## Ti2NbCN2 (I4/mmm), (110) surface, 8.6 Å film
r2SCAN-L results
remark: doubtful: it includes the strain energy of another functional's geometry
surface formation energy: 1.4 J/m2

## PdCu4 (C2/m)
r2SCAN+rVV10 results
electronic density of states near the Fermi level (within about 0.4 eV): 0.305 states/eV per atom

## CsIF (I4/mmm), (101) surface, 8.5 Å film
HISS results
calculated energy band gap: 3.4 eV

## FePd2Ni5 (I4/mmm), (100) surface, 9.1 Å film
HSE12s results
remark: doubtful: it includes the strain energy of another functional's geometry
surface formation energy: 0.7 J/m2

## ZnHg3Se4 (I-42m, #121)
Stillinger-Weber (force field) results
shear modulus (VRH average): 20.86 GPa
E_VRH: 55.56 GPa
elastic stiffness coefficient c11: 76.47 GPa
elastic stiffness coefficient c12: 44.19 GPa
elastic stiffness coefficient c13: 44.54 GPa
elastic stiffness coefficient c33: 76.45 GPa

## Zr3Ge2SiN8 (Imm2, #44), neutral vacant Ge site, 28-atom cell
HISS results
remark: doubtful: the cell, or its vacuum, may be too small for this result
calculated widest gap in the density of states around EF: 2.792 eV
calculated occupied-unoccupied gap: 2.792 eV

## Hf3N (P6_322, #182)
DFT-PBEsol results
electronic density of states near the Fermi level (within about 0.2 eV): 0.420 states/eV per atom
shear modulus (VRH average): 83.35 GPa
E_VRH: 213.7 GPa
elastic stiffness coefficient c11: 270.0 GPa
elastic stiffness coefficient c12: 116.7 GPa
elastic stiffness coefficient c13: 99.23 GPa

## GeS2(100) slab (Fdd2, #43), 9.2 Å film
WC results
ionisation energy: 5.4 eV

## VMo (Fd-3m), (311) surface, 11.0 Å film
hybrid DFT (HSE06) results
remark: doubtful: it includes the strain energy of another functional's geometry
surface formation energy: 3.3 J/m2

## Ag2SO3(001) slab (P2_1/c, #14), 14.1 Å film
DFT (r2SCAN) results
calculated direct gap Eg,dir: 2.978 eV
measured: bulk Ag2SO3 (P21/c): optical gap 3.31 eV (powder, UV-vis diffuse reflectance)

## half-Heusler CoNbGe(110) slab, 10.0 Å film
hybrid DFT (HSE06) results
remark: doubtful: it includes the strain energy of another functional's geometry
surface formation energy: 2.8 J/m2

## La3GeN(100) slab (P4/mbm, #127), 3.5 Å film
DFT (r2SCAN) results
electronic density of states near the Fermi level (within about 0.2 eV): 1.445 states/eV per atom

## SrBa2S3(10-10) slab (P-3m1, #164), 3.8 Å film
SCAN results
remark: doubtful: it includes the strain energy of another functional's geometry
surface formation energy: 0.8 J/m2

## RuNb3 (Pm-3n, #223), neutral vacant Ru site, 32-atom cell
r2SCAN+SOC results
electronic density of states near the Fermi level (within about 0.4 eV): 0.805 states/eV per atom

## Mg2InCr3S8 (R-3m)
r2SCAN+rVV10 results
remark: not the ground state
max. atomic spin moment ms: 2.909 Bohr magnetons

## Nb7Ta (I4/mmm, #139), neutral vacant Ta site, 32-atom cell
DFT (r2SCAN) results
avg. 1NN radial relaxation around the defect (+ outward, − inward): -0.041 Å
maximum atomic displacement in the host lattice: 0.057 Å

## BiS2 (C2/m, #12)
DFT (LDA) results
calculated energy band gap: 1.0 eV
measured: band gap 1.1 eV (monoclinic high-pressure phase, powder, UV-Vis-NIR spectroscopy)

## CrGaInScO6 (R3, #146)
DFT-PBEsol results
effective mass of electrons: 0.42 mₑ

## Pb2MnZr6 (P-62m, #189)
optPBE-vdW results
calculated energy band gap: 0.0 eV

## InPd3As (P1, #1)
optB88-vdW results
electronic density of states near the Fermi level (within about 0.4 eV): 0.392 states/eV per atom

## GaInLiNaS4 (C2, #5)
mTASK results
calculated energy band gap: 4.6 eV

## BiScSb2Te6 (R3m, #160), Zn at the Bi position, 1 in 4
HSE06+D3(BJ) results
calculated widest gap in the density of states around EF: 0.669 eV
calculated occupied-unoccupied gap: 0.000 eV

## In5CrMg (P4/mmm, #123), Cu at the Cr position, 1 in 4
DFT-PBEsol results
lattice parameter a: 4.637 Å
length of lattice vector c: 7.431 Å
mean dopant-site bond length (CN = 8): 2.720 Å
change in average atomic volume: -0.215 %

## Sn3HfS5Se3 (Pm, #6)
rVV10 results
enthalpy of formation: -0.7 eV per atom